How well do first-principles methods describe ThNi2H2 (P6/mmm)?

Lattice constant c: experiment: 3.951 Å (diffraction) | calculated: DFT-r2SCAN 3.499 Å
Volume: experiment: 10.25 Å³/atom (diffraction) | calculated: MS2 11.01 Å³/atom; SevenNet-0 (machine-learned potential) 11.43 Å³/atom; DFT-PBEsol 11.02 Å³/atom; DFT-r2SCAN 11.29 Å³/atom; DFT (LDA) 10.79 Å³/atom; r²SCAN+rVV10 11.17 Å³/atom
Lattice constant a: experiment: 3.87 Å (diffraction) | calculated: DFT-r2SCAN 4.319 Å